At the r2SCAN level, a neutral interstitial hydrogen atom (H(i)) in rock-salt NaF in Fm-3m, no. 225 (supercell of 32 atoms) (remark: doubtful) shows a calculated largest spacing between adjacent energy levels near the Fermi level of 3.521 eV. Measurements on undoped NaF (Fm-3m) find a band gap of 11.5 eV (approximate).
At the rVV10 level, PbSn2SSe2 in P3m1, no. 156 (remark: doubtful: the k-points may have missed a band edge, or a crossing of bands) shows a calculated largest spacing between adjacent energy levels near the Fermi level of 0.278 eV and a calculated ε(lowest unoccupied) − ε(highest occupied) of 0.278 eV.
At the HSE06 level, a neutral cadmium vacancy defect (Vac(Cd)) (next to 2 S and 2 Se) in ordered Cd0.75Zn0.25S0.5Se0.5 in P1, no. 1 (supercell of 32 atoms) (remark: doubtful: the moment doesn't fit the electron count, so bands are partly filled on this k-mesh) shows a calculated largest spacing between adjacent energy levels near the Fermi level of 1.416 eV, a calculated ε(lowest unoccupied) − ε(highest occupied) of 0.000 eV, a net spin magnetic moment per cell of 1.005 μ_B and a highest spin moment of any atom of 0.250 μ_B.
According to HSEsol, neutral interstitial oxygen (O(i)) in ilmenite-type MnNiO3 (supercell of 40 atoms) has a calculated largest spacing between adjacent energy levels near the Fermi level of 2.845 eV, a calculated ε(lowest unoccupied) − ε(highest occupied) of 2.845 eV, a net spin magnetic moment per cell of 8 μ_B and a highest spin moment of any atom of 2.571 μ_B. When MnNiO3 (rhombohedral, R-3) is measured, the band gap is 2.2 eV (nanostructure, UV-visible absorption).
At the LDA level, ordered MoS1.5Se0.5 in P-6m2, no. 187 shows a calculated largest spacing between adjacent energy levels near the Fermi level of 0.328 eV and a calculated ε(lowest unoccupied) − ε(highest occupied) of 0.328 eV. Experiment gives MoS1.5Se0.5 (alloy, P63/mmc) an optical gap of 1.79 eV (1 layer, photoluminescence).
According to PBE, a neutral silicon vacancy defect (Vac(Si)) (site 2 of 3) in ordered Ge1.5Si1.5N4 in Pm, no. 6 (supercell of 28 atoms) has a calculated largest spacing between adjacent energy levels near the Fermi level of 2.414 eV and a calculated ε(lowest unoccupied) − ε(highest occupied) of 0.000 eV.
According to vdW-DF-cx, hexagonal diamond Si has a calculated largest spacing between adjacent energy levels near the Fermi level of 0.395 eV and a calculated ε(lowest unoccupied) − ε(highest occupied) of 0.395 eV. In the lab, it shows a band gap of 1.2 eV (4-layer polytype, optical transmission).
According to PBE, a niobium-on-titanium substitution (Nb(Ti)) in BaTiO3 in Pmm2, no. 25 (-3% biaxial strain in the (100) plane, 1/8 doping) has a calculated largest spacing between adjacent energy levels near the Fermi level of 1.860 eV and a calculated ε(lowest unoccupied) − ε(highest occupied) of 0.000 eV. As measured, undoped BaTiO3 (P4mm) has a band gap of 3.25 eV.
According to LAK, a phosphorus-on-oxygen substitution (P(O)) (site 2 of 4) in ordered YTa0.5Nb0.5O4 in C2, no. 5 (12.5% P-doped) has a calculated largest spacing between adjacent energy levels near the Fermi level of 0.891 eV and a calculated ε(lowest unoccupied) − ε(highest occupied) of 0.000 eV.
According to PBEsol, a neutral S vacancy (site 2 of 2) in Li3BS3 in Pnma (28-atom cell) has a calculated largest spacing between adjacent energy levels near the Fermi level of 1.366 eV and a calculated ε(lowest unoccupied) − ε(highest occupied) of 1.366 eV.
According to HSE06, HfZr3O8 in Pmm2 has a calculated largest spacing between adjacent energy levels near the Fermi level of 5.781 eV and a calculated ε(lowest unoccupied) − ε(highest occupied) of 5.781 eV.
According to PBEsol, a gallium-on-tin substitution (Ga(Sn)) in Cu2ZnSnS4 in I-4, no. 82 (site fraction 1/4) has a calculated largest spacing between adjacent energy levels near the Fermi level of 0.274 eV and a calculated ε(lowest unoccupied) − ε(highest occupied) of 0.000 eV.
At the RPBE+D3(BJ) level, demicheleite-(Br) (BiSBr) in Pnma, no. 62 shows a calculated largest spacing between adjacent energy levels near the Fermi level of 1.981 eV and a calculated ε(lowest unoccupied) − ε(highest occupied) of 1.981 eV. When BiSBr (Pnma) is measured, the band gap is 1.95 eV (experimental value quoted from Springer Materials).
According to HSE06, Al5PAs4 in Cm has a calculated largest spacing between adjacent energy levels near the Fermi level of 2.110 eV and a calculated ε(lowest unoccupied) − ε(highest occupied) of 2.110 eV.
At the HSE06+D3(BJ) level, a carbon-on-nitrogen substitution (C(N)) in γ-Ge3N4 (3.12% C-doped) shows a calculated largest spacing between adjacent energy levels near the Fermi level of 2.438 eV, a calculated ε(lowest unoccupied) − ε(highest occupied) of 0.000 eV, a net spin magnetic moment per cell of 1 μ_B and a highest spin moment of any atom of 0.281 μ_B.
At the rev-vdW-DF2 level, a calcium-on-thallium substitution (Ca(Tl)) in ScTlS2 in P6_3/mmc, no. 194 (site fraction 1/8) shows a calculated largest spacing between adjacent energy levels near the Fermi level of 0.901 eV and a calculated ε(lowest unoccupied) − ε(highest occupied) of 0.000 eV. Experiment gives undoped ScTlS2 (P63/mmc) a band gap of 1.51 eV (optical).